First-principles data

InVO3 (#161) by LDA → net magnetic moment 0.4 μB per atom
MoP4 (#15) by GGA-PBEsol → formation energy -0.4 eV per atom
PtGe, (010) film, about 7 Å thick, with Pd for the outermost Pt by GGA-PBEsol → density of states within about 0.2 eV of the Fermi level 0.402 states/eV per atom
MoSi2-type Zr2Pd (I4/mmm) by GGA-PBEsol → density of states within about 0.2 eV of the Fermi level 0.674 states/eV per atom, mean Fermi velocity 4.256 10⁵ m/s
Re3Co (P63/mmc), (10-10) surface, 13.8 Å film by LDA → work function 5.0 eV
Hg2ZnCdTe4 (I-42m) by r²SCAN (remark: doubtful: it includes the strain energy of another functional's geometry) → formation energy -0.4 eV per atom
PtSe2, hafnium replacing platinum in a sheet, 1 in 12 by GGA-PBEsol → substitution energy -2.2 eV
PbTe(110) surface (#225), 13.5 Å film by HSE → ionization potential 4.9 eV [experimental value: PbTe (Fm-3m): ionisation energy = 5 eV (photoemission threshold)]
LiAlS2 (#156), neutral lithium monovacancy, 36-atom cell, from the pure elements by PET-OMat-S+D3(BJ) (machine-learned potential) → formation energy 3.3 eV
ordered MoS1.5Se0.5 (#12), sheet, 2 layers by LDA → electron affinity 4.5 eV
Pb4SnSeTeS3 (#44) by GGA-PBE (remark: doubtful: the gap is so narrow that the bands may be inverted) → hole mass (harmonic mean over directions) 0.125 m_e
Ru2Rh (Cmcm), (001) surface, 6.4 Å film by GGA-PBEsol → work function 5.2 eV
TlAlPAs (#156) by GGA-PBE → calculated smallest direct gap 0.210 eV
Y3ScIn4Al4N12 (#156) by SevenNet-0+D3(BJ) (machine-learned potential) → shear modulus (Hill average) 73.21 GPa, Young's modulus (Hill average) 193.1 GPa, elastic constant C11 267.5 GPa, elastic constant C12 143.0 GPa, elastic constant C13 113.6 GPa, elastic constant C33 327.1 GPa
ordered Mg0.25Zn0.75O(010) surface (#8), 8.1 Å film by r²SCAN → ionization potential 6.0 eV
NbSi2C3(11-20) surface (#156), 7.9 Å film by LDA → density of states within about 0.2 eV of the Fermi level 0.261 states/eV per atom
SnGeSi (#156), neutral antisite silicon on the tin sublattice (next to 1 Ge and 3 Si), 36-atom cell, from the pure elements by r²SCAN (remark: doubtful: it includes the strain energy of another functional's geometry) → formation energy 0.1 eV
Ba5Al5Pb (#187), lanthanum replacing barium (5-fold site), 1 in 15 by vdW-DF-cx → density of states within about 0.4 eV of the Fermi level 0.438 states/eV per atom
ordered Hg0.75Zn0.25Se0.5Te0.5(010) surface (#8), 10.9 Å film by MACE-MPA-0 (machine-learned potential) → surface energy 0.1 J/m²
Li2ZrMoO6(11-20) surface (#148), 5.1 Å film by MACE-MPA-0 (machine-learned potential) → surface energy 0.4 J/m²
Al2NP(11-20) surface (#160), 3.4 Å film by PBE+D3(BJ) (remark: doubtful: it includes the strain energy of another functional's geometry) → surface energy 0.7 J/m²
SiC (#194) by r2SCAN+D3(BJ) (remark: doubtful: it includes the strain energy of another functional's geometry) → formation energy 0.5 eV per atom [experimental value: SiC (cubic, beta, F-43m): formation enthalpy = -65.3 kJ/mol, or -0.338 eV/atom (298.15 K)]
willemite-II Si3N4 (I-43d) by GGA-PBE → calculated widest gap near the Fermi level 4.044 eV, calculated gap between filled and empty levels 4.044 eV [experimental value: Si3N4 (amorphous): band gap = 5.0 eV (approximate value)]
CdCl2 (#166), sheet, 2 layers by HSE06@PBE → calculated band gap 5.1 eV [experimental value: bulk CdCl2 (R-3m): band gap = 6.4 eV (single crystal, near-normal-incidence reflectance)]
K4HgP2 (R-3m), under +0.8% of biaxial strain in the (0001) plane by LDA → calculated widest gap near the Fermi level 0.850 eV, calculated gap between filled and empty levels 0.850 eV
NbTe4(110) surface (#124), 14.0 Å film by PET-OMat-S (machine-learned potential) → surface energy 0.1 J/m²
ordered In0.75Ga0.25P0.25As0.75 (#160), neutral antisite arsenic on the gallium sublattice, 32-atom cell by GGA-PBEsol → mean outward shift of the defect site's first shell of neighbours 0.072 Å, largest shift of a host atom 0.134 Å
ordered W0.5Mo0.5SSe (#156), neutral sulfur monovacancy (site 1 of 4), 36-atom cell, from the pure elements by PBE+D3(BJ) → formation energy 3.5 eV
Se (#152) by PBE+D3(BJ) → lattice constant a 4.048 Å, lattice constant c 5.130 Å [experimental value: a = 4.36 Å (γ, hexagonal)]
GeSi2N4 (#122), neutral silicon monovacancy, 28-atom cell by GGA-PBE → net spin moment of the cell 4 μB, largest spin moment on one atom 0.471 μB
Ge4Si3C (#6), antimony replacing germanium (site 2 of 4), 25% Sb by r²SCAN → density of states within about 0.4 eV of the Fermi level 0.208 states/eV per atom
MgHgZnTe3 (#156) by GGA-PBEsol → calculated smallest direct gap 0.339 eV